Lattice constant c, by material and method

wurtzite CuH. Calculations give 4.563 Å with PBE0, 4.575 Å with PBE, 4.455 Å with revPBE+D3, 4.464 Å with HSE06+D3 and 4.565 Å with HSE06. Experiment gives 4.61 Å (wurtzite, X-ray and neutron diffraction) and 4.62 Å (wurtzite (B4)).

zircon-type BiVO4. Calculations give 6.412 Å with PBEsol, 6.41 Å with HSE06, 6.453 Å with r2SCAN, 6.41 Å with PBE0 and 6.477 Å with PBE. Measurements give 6.458 Å (dreyerite, zircon type), 6.457 Å (zircon) and 6.584 Å (diffraction).

YRu3B2 (P6/mmm). Calculations give 3.022 Å with r2SCAN and 2.996 Å with PBEsol. Measurements give 3.028 Å (hexagonal CeCo3B2 type), 3.022 Å (295 K, powder X-ray diffraction), 3.027 Å (powder X-ray diffraction) and 3.027 Å (295 K, powder X-ray diffraction).

SnBi2Te4 (R-3m). Calculations give 42.35 Å with r²SCAN+rVV10 and 41.85 Å with rev-vdW-DF2. Experiment gives 41.528 Å (300 K, powder XRD), 41.606 Å (trigonal), 41.6 Å (trigonal) and 41.82 Å (powder X-ray diffraction).

Na3PS4 (P-421c). Calculations give 6.884 Å with LDA. In the lab it is 7.076 Å (tetragonal), 7.076 Å (tetragonal, diffraction) and 7.088 Å (298 K, powder XRD).

NpPt3 (P63/mmc). Calculations give 9.498 Å with PBEsol. Measurements give 9.575 Å (X-ray powder diffractometry).

Sr3GaN3 (P63/m). Calculations give 5.371 Å with PBEsol and 5.438 Å with PBE. Experiment gives 5.41 Å (hexagonal, 235 K).

CeSF (P4/nmm). Calculations give 6.896 Å with PBEsol. Measurements give 6.92 Å (PbFCl type, X-ray powder diffraction) and 6.95 Å (PbClF type).